DFT results

## TiNb2Mn [Immm]
MACE-MPA-0 (machine-learned potential) results
compression modulus: 177 GPa

## BSb [P42/mnm]
r2SCAN results
lattice parameter a: 6.416 Å
cell length c: 3.703 Å
ρ: 5.776 g/cm3
avg. NN distance r_NN: 2.252 Å

## NbRhGe [F-43m]
r2SCAN results
theoretical smallest direct gap: 1.288 eV

## HfZrGe2O8 [Cm]
SevenNet-l3i5 (machine-learned potential) results
mean atomic volume: 13 Å3/atom

## Ti3Zn [Pm-3n]
HISS results
Voigt–Reuss–Hill shear modulus: 80.54 GPa
Hill-averaged Young's modulus: 199.6 GPa
elastic stiffness constant C11: 251.4 GPa
elastic stiffness constant C12: 65.72 GPa
elastic stiffness constant C44: 73.24 GPa
ν (Hill average): 0.239

## InAl3P2Sb2 [Cm], -1% (001) biaxial strain
RS-DDH results
theoretical VBM–CBM gap: 1.5 eV

## InGa5P6 [R3]
HSE06 results
theoretical VBM–CBM gap: 2.0 eV

## RuRh4Al5 [P4/mmm], on the lattice of RuCo4Al5
HSE06 results
theoretical VBM–CBM gap: 0.0 eV

## In4PTe3 [Pm-3m]
HSE06 results
remark: doubtful: it includes the strain energy of another functional's geometry
ΔE_mix vs. Fm-3m InTe and Fm-3m InP: 87.48 meV per atom

## RbKLiP [P63mc]
PET-OMat-S (machine-learned potential) results
mean atomic volume: 33 Å3/atom

## BaNb2O6 [C2/m], uniaxially strained by -1.6% along [001]
GW (G0W0 from r2SCAN) results
theoretical VBM–CBM gap: 5.5 eV
experimental value: unstrained BaNb2O6 (C2221): band gap 3.77 eV (powder, diffuse reflectance)

## Zn3Al [P-6m2]
PBEsol results
remark: doubtful
avg. Fermi velocity v_F: 9.418 10⁵ m/s